First-principles data

Q: What does r²SCAN give for Mg<sub>2</sub>VNi<sub>9</sub> [P4/mmm, tetragonal]?
A: The log moment slope with log volume is 1.13 and the hydrostatic bulk modulus is 173 GPa.

Q: What does r²SCAN give for CoNi<sub>2</sub> [Immm, orthorhombic]?
A: The log moment slope with log volume is 0.45 and the hydrostatic bulk modulus is 223 GPa.

Q: What does r²SCAN give for Cr<sub>3</sub>MnRh<sub>12</sub> [P4/mmm, tetragonal]?
A: The log moment slope with log volume is 1.14 and the hydrostatic bulk modulus is 231 GPa.

Q: What does r²SCAN give for Sc<sub>4</sub>Mg<sub>3</sub> [I4/mmm, tetragonal]?
A: The log moment slope with log volume is -0.03 and the hydrostatic bulk modulus is 49.5 GPa.

Task: estimate the r²SCAN result for MnFeAl<sub>2</sub> [I4/mmm, tetragonal].
Answer: log moment slope with log volume 0.91 and hydrostatic bulk modulus 119 GPa

Task: estimate the r²SCAN result for MnRh<sub>4</sub>Zn<sub>3</sub> [Pmmm, orthorhombic].
Answer: log moment slope with log volume 0.66 and hydrostatic bulk modulus 191 GPa

Q: What does r2SCAN+U give for CaMn2(P2O7)2 [P1]?
A: The log moment slope with log volume is 0.11 and the hydrostatic bulk modulus is 48.7 GPa.

Task: estimate the r²SCAN result for FePd12Cu3 [P4/mmm].
Answer: log moment slope with log volume 1.76 and hydrostatic bulk modulus 179 GPa

Task: estimate the r²SCAN result for hexagonal Laves phase FeBe<sub>2</sub>.
Answer: log moment slope with log volume 0.87 and hydrostatic bulk modulus 154 GPa

Task: estimate the r²SCAN result for MnCuAl<sub>2</sub> [P4/mmm, tetragonal].
Answer: log moment slope with log volume 1.19 and hydrostatic bulk modulus 114 GPa

Q: What does r²SCAN give for V<sub>3</sub>Mn<sub>4</sub>Co [P4/mmm, tetragonal]?
A: The log moment slope with log volume is 1.69 and the hydrostatic bulk modulus is 115 GPa.

Q: What does r²SCAN give for MnGe [P6<sub>3</sub>/mmc, hexagonal]?
A: The log moment slope with log volume is 0.73 and the hydrostatic bulk modulus is 91.9 GPa.
As measured, MnGe (cubic B20, P213) has a bulk modulus of 106 GPa (powder, neutron diffraction under pressure).

Q: What does r²SCAN give for La<sub>3</sub>Ga<sub>3</sub>Si [Imm2, orthorhombic]?
A: The log moment slope with log volume is 1.64 and the hydrostatic bulk modulus is 60.2 GPa.

Q: What does r²SCAN give for Y3Sc3IrGe2 [Amm2]?
A: The log moment slope with log volume is 0.38 and the hydrostatic bulk modulus is 84.5 GPa.

Q: What does r²SCAN give for La<sub>2</sub>CuIrO<sub>6</sub> [P2<sub>1</sub>/c, monoclinic]?
A: The log moment slope with log volume is -0.02 and the hydrostatic bulk modulus is 145 GPa.

Q: What does r²SCAN give for ScFeP [P-62m]?
A: The log moment slope with log volume is 2.34 and the hydrostatic bulk modulus is 128 GPa.